DFT results

With DFT-HSE06, we obtain for ordered In₀.₅Al₀.₅P₀.₂₅As₀.₇₅ in P4̄m2 a calculated widest gap in the density of states around EF of 1.675 eV and a calculated HOMO-LUMO energy gap ΔEHL of 1.675 eV.
Calculations on Se substituting for Hg in HgO in P3221 (1 in 12) with B3LYP (remark: doubtful) yield a calculated widest gap in the density of states around EF of 1.552 eV. Experiment gives undoped HgO (Pnma) a band gap of 1.9 eV (powder).
With DFT-HSE06, we obtain for Bi_P in ordered RuAs₁.₅P₀.₅ in Pm (1 out of 4) a calculated widest gap in the density of states around EF of 0.829 eV and a calculated HOMO-LUMO energy gap ΔEHL of 0.829 eV.
Calculations on Se substituting for S (site 1 of 2) in Zn7S2Te5 in R3m (12.5% Se) with DFT-HSE06 yield a calculated widest gap in the density of states around EF of 1.285 eV and a calculated HOMO-LUMO energy gap ΔEHL of 1.285 eV.
Calculations on Cr_Pt in HfZrPtSe₆ in Cm (Cr doping level: 16.7%) with DD-r2SCANH (remark: doubtful: the cells may differ in a second way, such as a distortion that only some of them made, so their differences needn't come from the stated change) yield a calculated widest gap in the density of states around EF of 0.832 eV.
With DFT-r2SCAN, we obtain for Cr substituting for Al in double perovskite Sr2AlTaO6 in Fm-3m (1 in 4) a calculated widest gap in the density of states around EF of 2.715 eV and a calculated HOMO-LUMO energy gap ΔEHL of 2.715 eV.
Calculations on As_Ti in cubic strontium titanate in Pm3̄m (1 out of 8) with DFT-HSE06 (remark: doubtful: the moment doesn't fit the electron count, so bands are partly filled on this k-mesh) yield a calculated widest gap in the density of states around EF of 3.263 eV, a calculated HOMO-LUMO energy gap ΔEHL of 0.000 eV, a total spin magnetic moment of the cell of 0.500 μ_B and a highest spin moment of any atom of 0.137 μ_B. Experiment gives undoped SrTiO3 (Pm-3m) a band gap of 3.2 eV (powder, photoelectrochemical photocurrent spectrum).
With DD-r2SCANH, we obtain for LaAgCdP₂ in P3m1 a calculated widest gap in the density of states around EF of 1.329 eV and a calculated HOMO-LUMO energy gap ΔEHL of 1.329 eV.
Calculations on F_O (next to 2 Fe and 2 Ti) in iron dititanate in P1̄ (1 out of 20) with CAM-B3LYP (remark: doubtful) yield a calculated widest gap in the density of states around EF of 3.819 eV.
With DFT-HSE06, we obtain for Cl_N in B1 aluminum nitride (Cl doping level: 12.5%) a calculated widest gap in the density of states around EF of 3.357 eV, a calculated HOMO-LUMO energy gap ΔEHL of 0.000 eV and a highest spin moment of any atom of 0.004 μ_B. In the lab, undoped AlN (phase not stated) shows a band gap of 5.9 eV (298 K, listed as indirect).
With DFT-HSE06, we obtain for Zn substituting for In (site 1 of 5) in In5Ga2P5As2 in Cm (1 in 15) (remark: doubtful) a calculated widest gap in the density of states around EF of 1.004 eV.
Calculations on Ti substituting for Si in chalcopyrite ZnSiAs2 in I-42d (12.5% Ti) with DFT-HSE06 yield a calculated widest gap in the density of states around EF of 1.631 eV and a calculated HOMO-LUMO energy gap ΔEHL of 1.631 eV. In the lab, undoped ZnSiAs2 (chalcopyrite, I-42d) shows a band gap of 1.74 eV (298 K, pseudodirect).
Calculations on P substituting for Sb in Ga3As2Sb in P-4m2 (1 in 4) with DFT-HSE06 yield a calculated widest gap in the density of states around EF of 0.992 eV and a calculated HOMO-LUMO energy gap ΔEHL of 0.992 eV.
With DFT-r2SCAN, we obtain for P substituting for N (next to 1 Al and 2 Si) in SrAlSiN3 in P21 (1 in 24) a calculated widest gap in the density of states around EF of 3.527 eV and a calculated HOMO-LUMO energy gap ΔEHL of 3.527 eV.
With HSEsol, we obtain for Nb substituting for Al in AgAlO2 in Pna21 (1 in 8) a calculated widest gap in the density of states around EF of 1.487 eV and a calculated HOMO-LUMO energy gap ΔEHL of 1.487 eV. Experimentally, undoped AgAlO2 (Pna21) has a band gap of 2.83 eV.
Calculations on Tl_Si in pyrite-type SiN₂ (1 out of 16) with GFN1-xTB (tight binding) yield a calculated widest gap in the density of states around EF of 6.269 eV and a calculated HOMO-LUMO energy gap ΔEHL of 0.000 eV.
With SG4, we obtain for neutral V_S (site 2 of 4) in ordered Cd₀.₈Hg₀.₂S₀.₈Se₀.₂ in Cm (30-atom simulation cell) a calculated widest gap in the density of states around EF of 0.692 eV and a calculated HOMO-LUMO energy gap ΔEHL of 0.692 eV.
Calculations on a vanadium substitutional on Os in osmium tetrachloride in Cmmm (1 out of 6) with HSE06+D3(BJ) yield a calculated widest gap in the density of states around EF of 1.609 eV, a calculated HOMO-LUMO energy gap ΔEHL of 1.609 eV, a total spin magnetic moment of the cell of 1 μ_B and a highest spin moment of any atom of 1.268 μ_B.
With GW (G0W0@r2SCAN), we obtain for Bi_Se in zinc gallium selenide in P4̄2m (1 out of 16) a calculated widest gap in the density of states around EF of 0.761 eV and a calculated HOMO-LUMO energy gap ΔEHL of 0.761 eV. Experiment gives undoped ZnGa2Se4 (phase not stated) a band gap of 2.2 eV (298 K, approximate).
Calculations on a neutral O vacancy in Li2BaTiO4 in I-42m (32-atom cell) with DFT-HSE06 yield a calculated widest gap in the density of states around EF of 3.380 eV and a calculated HOMO-LUMO energy gap ΔEHL of 2.486 eV.
Calculations on Ba_Sr (9-fold site) in strontium digermanide in Pnma (1 out of 8) with evGW@r2SCAN yield a calculated widest gap in the density of states around EF of 1.020 eV and a calculated HOMO-LUMO energy gap ΔEHL of 1.020 eV.
With GW (G0W0@HSE06), we obtain for neutral Hᵢ in BaHOCl in Pnma (32-atom simulation cell) a calculated widest gap in the density of states around EF of 5.319 eV and a calculated HOMO-LUMO energy gap ΔEHL of 1.949 eV.
Calculations on neutral Heᵢ in ordered CdS₀.₅Se₀.₅ in I4̄2d (40-atom simulation cell) with MGGAC yield a calculated widest gap in the density of states around EF of 1.963 eV and a calculated HOMO-LUMO energy gap ΔEHL of 1.963 eV.
Calculations on Cd substituting for Zn in ZnAl2Te4 in I-4 (1 in 5) with DFT-PBEsol yield a calculated widest gap in the density of states around EF of 1.576 eV and a calculated HOMO-LUMO energy gap ΔEHL of 1.576 eV.